DFT results

Calculations on uvarovite garnet Cr₂Ca₃Si₃O₁₂ with SCAN (remark: in its own antiferromagnetic order) yield a magnetic moment of 0.00 μB/atom. With r²SCAN, we obtain for wolframite-type MoMnO₄ (remark: in its own antiferromagnetic order) a magnetic moment of 0.00 μB/atom. Calculations on Fe2MnGa (space group Fm-3m) with r2SCANh (remark: in its own antiferromagnetic order) yield a magnetic moment of 0.00 μB/atom. Calculations on Cr₂₃C₆ (space group Fm3̄m, no. 225) with PBE+D3 yield a magnetic moment of 0.00 μB/atom. Calculations on θ-Al₁₃Fe₄ with AM05 yield a magnetic moment of 0.00 μB/atom. Calculations on strontium hexaferrite (Fe₁₂SrO₁₉) with r²SCAN yield a magnetic moment of 0.62 μB/atom. Measurements on Fe12SrO19 (P63/mmc) find a saturation moment per atom of 0.631 μB (M-type hexagonal ferrite, per formula unit, at 0 K). Calculations on AlTi₂C MAX phase (space group P6₃/mmc, no. 194) with GGA-PBE yield a magnetic moment of 0.00 μB/atom. With r2SCAN0, we obtain for UO (space group Fm3̄m, no. 225) a magnetic moment of 1.16 μB/atom. With r2SCAN+rVV10, we obtain for β-pyrochlore Os₂CsO₆ (remark: in its own antiferromagnetic order) a magnetic moment of 0.00 μB/atom. With rev-vdW-DF2, we obtain for CdI2-type MnI₂ (remark: in its own antiferromagnetic order) a magnetic moment of 0.00 μB/atom. Calculations on L12 PtFe₃ with BLYP yield a magnetic moment of 2.14 μB/atom. In the lab, it shows a saturation moment per atom of 2.24 μB (Cu3Au type, 0 K, ordered state). With vdW-DF3-opt2, we obtain for MoF₅ (space group C2/m, no. 12) a magnetic moment of 0.00 μB/atom. Calculations on Y₂C electride (space group R3̄m, no. 166) with r²SCAN yield a magnetic moment of 0.10 μB/atom. Calculations on CdEuGeS₄ (space group Ama2, no. 40) with HSEsol (remark: in its own antiferromagnetic order) yield a magnetic moment of 0.00 μB/atom. Calculations on stannite SnCoCu₂S₄ with PBE0 (remark: in its own antiferromagnetic order) yield a magnetic moment of 0.00 μB/atom. With rVV10, we obtain for EuB₆ (space group Pm3̄m, no. 221) a magnetic moment of 0.97 μB/atom. In the lab, EuB6 (Pm-3m) shows a saturation moment per atom of 1 μB (cubic hexaboride). With GGA-PBE, we obtain for L12 Pt₃Cr (space group Pm3̄m, no. 221) a magnetic moment of 0.67 μB/atom. Experimentally, it has a saturation moment per atom of 0.545 μB (Cu3Au type, 0 K, ordered state). Calculations on Ta₂Mn₃O₈ (space group I4₁/a, no. 88) with HSEsol (remark: in its own antiferromagnetic order) yield a magnetic moment of 0.00 μB/atom. Calculations on rutile IrO₂ with revPBE+D3 yield a magnetic moment of 0.00 μB/atom. Calculations on C15 Laves phase Ir₂Ce with GGA-PBEsol yield a magnetic moment of 0.00 μB/atom. With PBE+D3, we obtain for Ni₃Ce₇ (space group P6₃mc, no. 186) (remark: it relaxed far from the starting structure) a magnetic moment of 0.00 μB/atom. With optB88-vdW, we obtain for GdAgGe (space group P-62m) a magnetic moment of 2.34 μB/atom. With vdW-DF-cx, we obtain for FeGeO₆H₆ (space group P1, no. 1) a magnetic moment of 0.29 μB/atom. Calculations on NbSe3 (space group P21/m) with LAK yield a magnetic moment of 0.00 μB/atom.